Boltzmann equation in r2SCAN run on copper aluminum sulfide (CuAl5S8) (F-43m), temperature: 300 finished: avg. lattice thermal conductivity (LTC) at 300 K with the r2SCAN meta-GGA = 7.9 W m-1 K-1, smallest eigenvalue of the κL tensor at 300 K (r2SCAN-BTE) = 7.90 W m-1 K-1, ratio of κL in the most conductive direction to that in the least conductive at 300 K (Boltzmann transport, r²SCAN) = 1.00, average relative linewidth ⟨Γ/ω⟩ at 300 K from the r2SCAN phonon Boltzmann equation = 1.60 %, relative coherence contribution to the lattice thermal conductivity at 300 K (BTE, r2SCAN) = 5.49 %
HSE06 run on Cs3TlSiTe4 (P-43n) finished: computed E_gap = 2.16 eV
r2SCAN run on marcasite FeS2 (Pnnm) finished: strongest IR peak position = 406 cm⁻¹, maximum IR mode intensity = 504 km/mol per formula unit, total integrated infrared absorption intensity per unit volume = 30.35 km/mol per Å³, ratio of strongest-line to total infrared intensity (I_max/I_tot) = 41 %, highest zone-centre vibrational wavenumber excluding the longitudinal-optical (LO) shift = 458 cm⁻¹; vs experimental value: highest zone-centre phonon 455 cm⁻¹ (Raman scattering)
Ziman's formula (on r2SCAN's electron-phonon coupling, with PBEsol's spin-orbit correction) run on hafnium gallium tin carbide (Hf4GaSnC2) (P-6m2), spin-orbit: if heavy finished: d ln ρe-ph/dT at T = 300 K (r2SCAN, SOC-corrected where applicable) = 0.374 % per K
HSE06 run on magnesium cadmium phosphide (MgCdP4) (F222) finished: computed E_gap = 1.97 eV
r2SCAN run on Ag2MgSiTe4 (I-42m) finished: rigidity modulus = 14 GPa, modulus of elasticity = 38 GPa
r2SCAN+D4 run on TeSeO4 (P42/n) finished: computed E_gap = 3.23 eV
r2SCAN run on LiIr2SnSi2 (P63/mmc) finished: rigidity modulus = 73 GPa, modulus of elasticity = 190 GPa